* InAlS2 (I4/mcm): hybrid DFT (HSE06) volume per atom 23.5 Å3/atom
* epsilon-nickel nitride(11-21) slab, NM calculation: DFT (r2SCAN) workfunction 5.12 eV
* RhBi4(1 1 0) slab (Fddd): r2SCAN+rVV10 surface energy σ 0.36 J m⁻²
* AlHf6Ge13O38(AsO4) (P-1): DFT (r2SCAN) theoretical density 5.36 g cm⁻³, ΔE vs. competing phases 77 meV per atom, cohesive energy per atom 5.74 eV per atom
* strontium thioaluminate (Cccm): the study of doping limits (r2SCAN, against HSE06's band edges) Fermi-level limit for hole doping, measured upward from the top of the valence band 0.56 eV, E_CBM − E_pin for n-type doping 0.98 eV
* Li4Sr2CaGe2N6 (Cm), site: Sr: PBEsol ΔSCF, scaled to measurement est. first 4f-to-5d transition energy of Ce(III) in absorption 2.33 eV
* LiRa2PO2N2(0 1 0) slab (Cmc2_1): r2SCAN+rVV10 E_vac − E_VBM (semilocal DFT) 1.55 eV, electron affinity (semilocal DFT) -1.52 eV
* Ag2Te2S (C2/m): r2SCAN+rVV10 theoretical density 6.25 g cm⁻³, ΔE vs. competing phases 72 meV per atom, cohesive energy per atom 2.88 eV per atom, electronic density of states at the Fermi level N(EF) 0.38 per eV per atom
* CsSm2CuSe4(1 3 0) slab (Cmcm): r2SCAN+rVV10 (remark: 4f levels left out) valence band maximum below the vacuum level 4.36 eV
* NaSc7Ta4WC9F6 (P1): DFT (r2SCAN) bulk modulus B 90 GPa
* KBa5(BO3)3Te (I4/mcm), interstitial H (H_{i}): r2SCAN, against HSE06's band edges depth of the donor charge transition level from the CBM 1.86 eV, acceptor ionization energy 0.36 eV, deepest defect level measured from the nearest band edge 0.36 eV, ΔE_form(H_i, q = +1) at the VBM 1.34 eV
* TaVO5 (Pnma): DFT (r2SCAN) volume per atom 16.4 Å3/atom [observed: volume = 16.19 Å³/atom (diffraction)]